Computed values

[PBE] ReMn5Pt2 [P4/mmm], -1.5% equibiaxial strain in (001): density of electronic states g(E) within roughly 0.2 eV on either side of the Fermi level = 0.731 states/eV per atom, spin polarization near E_F = -6.96 %, max. atomic spin moment m_s = 3.054 Bohr magnetons, E(ε) − E(0) = 7.211 meV/atom, mean in-plane normal stress in the tension-positive convention = -6.148 GPa
[PW91] Ti2CrCN2 [P-3m1]: density of electronic states g(E) within roughly 0.2 eV on either side of the Fermi level = 0.300 states/eV per atom, spin polarization near E_F = -13.82 %, max. atomic spin moment m_s = 2.296 Bohr magnetons
[r2SCAN] CaMnSi [P4/nmm], +0.75% [001] uniaxial strain: density of electronic states g(E) within roughly 0.2 eV on either side of the Fermi level = 0.644 states/eV per atom, spin polarization near E_F = -43.99 %, max. atomic spin moment m_s = 2.613 Bohr magnetons; vs experiment: unstrained CaMnSi (P4/nmm): ordered moment = 2.84 μB (powder, for Mn, neutron diffraction)
[PBE] HgSiBi2 [P3m1]: density of electronic states g(E) within roughly 0.2 eV on either side of the Fermi level = 0.517 states/eV per atom, average band velocity magnitude at E_F = 4.516 10⁵ m/s
[PBE] Ru3Co5 [Pmm2], +3% equibiaxial strain in (010): density of electronic states g(E) within roughly 0.2 eV on either side of the Fermi level = 1.594 states/eV per atom
[r2SCAN] hexagonal diamond tin, P63/mmc before relaxation: density of electronic states g(E) within roughly 0.2 eV on either side of the Fermi level = 0.030 states/eV per atom
[PBE] D019 Fe3Sn [P63/mmc], spins ferromagnetic: density of electronic states g(E) within roughly 0.2 eV on either side of the Fermi level = 0.635 states/eV per atom, spin polarization near E_F = -2.72 %, max. atomic spin moment m_s = 2.336 Bohr magnetons; vs experiment: Fe3Sn (P63/mmc): ordered moment = 2.2 μB (for Fe, saturation magnetisation)
[LDA] A15 trivanadium silicide [Pm-3n]: density of electronic states g(E) within roughly 0.2 eV on either side of the Fermi level = 1.522 states/eV per atom
[LDA] LiMg7 [P-6m2]: density of electronic states g(E) within roughly 0.2 eV on either side of the Fermi level = 0.380 states/eV per atom
[revTPSS] Pd6AlBBi [P-6]: density of electronic states g(E) within roughly 0.2 eV on either side of the Fermi level = 0.308 states/eV per atom
[rev-vdW-DF2] Si5C3 [Pm], +1% uniaxial strain along [100]: density of electronic states g(E) within roughly 0.2 eV on either side of the Fermi level = 0.129 states/eV per atom, E(ε) − E(0) = 1.178 meV/atom, applied uniaxial stress (σ > 0 for tension) = 2.912 GPa
[MS2] zinc-blende Sn0.5Ge0.5 (remark: doubtful): density of electronic states g(E) within roughly 0.2 eV on either side of the Fermi level = 0.017 states/eV per atom
[LDA (VWN)] AgIn [P-6m2], -2% equibiaxial strain in (11-20): density of electronic states g(E) within roughly 0.2 eV on either side of the Fermi level = 0.299 states/eV per atom, average band velocity magnitude at E_F = 10.97 10⁵ m/s
[AM05] hexagonal Ni2In, P = 2.5 GPa (remark: doubtful): density of electronic states g(E) within roughly 0.2 eV on either side of the Fermi level = 0.645 states/eV per atom
[PBEsol] Ca2HfNbO6 [P4/mmm], in the Sr2HfNbO6 lattice: density of electronic states g(E) within roughly 0.2 eV on either side of the Fermi level = 0.236 states/eV per atom
[PBE] cubic zirconium carbide: density of electronic states g(E) within roughly 0.2 eV on either side of the Fermi level = 0.151 states/eV per atom, average band velocity magnitude at E_F = 5.640 10⁵ m/s
[rev-vdW-DF2] ZnSnS2 [P4mm]: density of electronic states g(E) within roughly 0.2 eV on either side of the Fermi level = 0.179 states/eV per atom, average band velocity magnitude at E_F = 4.180 10⁵ m/s
[revTPSS] Hf2Au [I4/mmm], uniaxial ε_[100] = -2.25%, ε_⊥ = 0: density of electronic states g(E) within roughly 0.2 eV on either side of the Fermi level = 0.345 states/eV per atom, average band velocity magnitude at E_F = 5.224 10⁵ m/s, E(ε) − E(0) = 7.376 meV/atom, applied uniaxial stress (σ > 0 for tension) = -5.475 GPa
[PBEsol] Mo5RuAl2 [P-4m2], -0.8% equibiaxial strain in (110) (remark: doubtful): density of electronic states g(E) within roughly 0.2 eV on either side of the Fermi level = 0.585 states/eV per atom
[PBE] Zn3Ga [Immm], +1% equibiaxial strain in (001): density of electronic states g(E) within roughly 0.2 eV on either side of the Fermi level = 0.296 states/eV per atom, average band velocity magnitude at E_F = 12.90 10⁵ m/s, mean in-plane normal stress in the tension-positive convention = 1.058 GPa
[r2SCAN] MoTi3Si4 [Pmmm]: density of electronic states g(E) within roughly 0.2 eV on either side of the Fermi level = 0.545 states/eV per atom
[LAK] PtCuAl3 [P3m1]: density of electronic states g(E) within roughly 0.2 eV on either side of the Fermi level = 0.187 states/eV per atom
[PBEsol] TiSSe, freestanding sheet, in the MoSSe lattice: density of electronic states g(E) within roughly 0.2 eV on either side of the Fermi level = 0.443 states/eV per atom
[PBE] Bi2RuFeO6 [R3], +3% [0001] uniaxial strain: density of electronic states g(E) within roughly 0.2 eV on either side of the Fermi level = 0.670 states/eV per atom, spin polarization near E_F = 44.39 %, max. atomic spin moment m_s = 3.486 Bohr magnetons, E(ε) − E(0) = 1.958 meV/atom, applied uniaxial stress (σ > 0 for tension) = 1.892 GPa
[LDA] Fe2CoMn [R3m], in the Fe2CoPt lattice: density of electronic states g(E) within roughly 0.2 eV on either side of the Fermi level = 1.564 states/eV per atom, average band velocity magnitude at E_F = 1.998 10⁵ m/s, spin polarization near E_F = 2.92 %, max. atomic spin moment m_s = 2.583 Bohr magnetons
[vdW-DF-cx] NbTa5IrPt [Pmm2]: density of electronic states g(E) within roughly 0.2 eV on either side of the Fermi level = 0.714 states/eV per atom
[PBEsol] SnReS2Se2 [P3m1]: density of electronic states g(E) within roughly 0.2 eV on either side of the Fermi level = 0.513 states/eV per atom
[r²SCAN+rVV10] WReS3Te [P3m1]: density of electronic states g(E) within roughly 0.2 eV on either side of the Fermi level = 0.340 states/eV per atom
[PBE+D3(BJ)] NbMoN2I2 [P-6m2]: density of electronic states g(E) within roughly 0.2 eV on either side of the Fermi level = 0.697 states/eV per atom
[PBE] CoPdGe [P-62m], on the lattice of IrPdGe: density of electronic states g(E) within roughly 0.2 eV on either side of the Fermi level = 0.916 states/eV per atom, spin polarization near E_F = -64.36 %, max. atomic spin moment m_s = 1.090 Bohr magnetons
[r2SCAN] RuPdNi2Ge4 [Pm], -0.75% equibiaxial strain in (001): density of electronic states g(E) within roughly 0.2 eV on either side of the Fermi level = 0.313 states/eV per atom, E(ε) − E(0) = 1.249 meV/atom, mean in-plane normal stress in the tension-positive convention = -1.802 GPa
[PBE] TiWO5 [Amm2], -0.75% equibiaxial strain in (100): density of electronic states g(E) within roughly 0.2 eV on either side of the Fermi level = 0.085 states/eV per atom, E(ε) − E(0) = 2.530 meV/atom, mean in-plane normal stress in the tension-positive convention = -3.679 GPa